SevenNet-l3i5 (machine-learned potential) run on MnFeGe4 (space group I422), +2% biaxial strain in the (100) plane finished: average volume per atom = 14.8 Å^3/atom
PBE+SOC run on orthorhombic SiGe (space group Pmm2) finished: average volume per atom = 22.1 Å^3/atom
PBE run on rhombohedral Pb₅Zr₃Sn₂O₁₅ (space group R3m) finished: average volume per atom = 14.8 Å^3/atom
r²SCAN run on hexagonal TaHf₅ (space group P6̄2m) finished: average volume per atom = 21.5 Å^3/atom
PBE run on orthorhombic AlWMo (space group Imm2), under an applied pressure of 16 GPa finished: average volume per atom = 14.7 Å^3/atom
PBE run on tetragonal BaCuTiO₄ (space group I4mm), under an applied pressure of 8 GPa finished: average volume per atom = 12.3 Å^3/atom
PBE run on hexagonal RbLi₂CuS₂ (space group P6̄m2) finished: average volume per atom = 20.9 Å^3/atom
r²SCAN run on rhombohedral Ti₂CN (space group R3̄m) finished: average volume per atom = 9.8 Å^3/atom
SevenNet-0 (machine-learned potential) run on monoclinic ScInCd₂Al₂O₈ (space group Pm), under an applied pressure of 12 GPa finished: average volume per atom = 11.1 Å^3/atom
PBE run on monoclinic LiMnO₂ (space group P2/c), under an applied pressure of 2 GPa finished: average volume per atom = 9.2 Å^3/atom; vs measured: LiMnO2 (Pmmn) at ambient pressure: volume 9.26 Å³/atom (diffraction)
Vashishta (force field) run on 21R-SiC (space group R3m) finished: average volume per atom = 10.3 Å^3/atom; vs measured: SiC (P3m1): volume 10.35 Å³/atom (diffraction)
EAM (force field) run on orthorhombic TaMo₅ (space group Cmmm), (001)-plane biaxial strain: +1% finished: average volume per atom = 16.1 Å^3/atom
SevenNet-l3i5 (machine-learned potential) run on tetragonal Ir₂ZnGa₂ (space group I4/mmm) finished: average volume per atom = 16.5 Å^3/atom
PBE run on Fe3Pt2Ni5 (space group C2/m), +4.5% biaxial strain in the (001) plane finished: average volume per atom = 12.6 Å^3/atom
MACE-MPA-0 (machine-learned potential) run on FeCoNi (space group I4mm), at 16 GPa finished: average volume per atom = 10.4 Å^3/atom
LDA run on orthorhombic Co₃Al (space group Pmmn) finished: average volume per atom = 10.6 Å^3/atom
PBEsol run on monoclinic HfTiC₂ (space group C2/m), (100)-plane biaxial strain: +2.4% finished: average volume per atom = 11.5 Å^3/atom
r²SCAN+rVV10 run on GaHfP2F (space group P-6m2) finished: average volume per atom = 18.7 Å^3/atom
PBE+D3(BJ) run on trigonal Sn₃Se₄Te₂ (space group P3̄m1) finished: average volume per atom = 27.0 Å^3/atom
PBE run on TlI (space group Fm-3m) finished: average volume per atom = 44.9 Å^3/atom; vs measured: TlI (Pm-3m): volume 36.99 Å³/atom (diffraction)
revPBE+D3(BJ) run on cubic Mg₂Ge finished: average volume per atom = 20.7 Å^3/atom
PBE+D3(BJ) run on Sn3S4Se2 (space group Cm), -2.25% biaxial strain in the (001) plane finished: average volume per atom = 23.0 Å^3/atom
PBEsol run on Be3MnAu3Hg (space group R3) finished: average volume per atom = 14.0 Å^3/atom
EAM (force field) run on trigonal CoPt₂Ni (space group P3m1), (0001)-plane biaxial strain: +3% finished: average volume per atom = 13.3 Å^3/atom
GFN1-xTB (tight binding) run on orthorhombic W₂SSe₃ (space group Pmn2₁) finished: average volume per atom = 18.4 Å^3/atom
r²SCAN run on rock-salt VN finished: average volume per atom = 8.7 Å^3/atom; vs measured: volume 8.79 Å³/atom (diffraction)
PBEsol run on monoclinic Ti₃GeO₈ (space group Pm), uniaxial [010] strain of +2% finished: average volume per atom = 16.4 Å^3/atom
PBE run on orthorhombic Zr₂W₃Ti₃Si₈ (space group Pmm2), uniaxial [001] strain of +1% finished: average volume per atom = 15.9 Å^3/atom
PBE run on rutile (TiO₂) finished: average volume per atom = 10.7 Å^3/atom; vs measured: volume 10.39 Å³/atom (300 K, diffraction)
MACE-MPA-0 (machine-learned potential) run on NbNiGe2Si2 (space group F222) finished: average volume per atom = 14.6 Å^3/atom
PBEsol run on Mn6RuPtN2 (space group P4/mmm), +0.75% biaxial strain in the (001) plane (remark: doubtful) finished: average volume per atom = 11.1 Å^3/atom
SevenNet-0+D3(BJ) (machine-learned potential) run on monoclinic ScIn₂AlO₆ (space group Cm), (010)-plane biaxial strain: -2% finished: average volume per atom = 11.7 Å^3/atom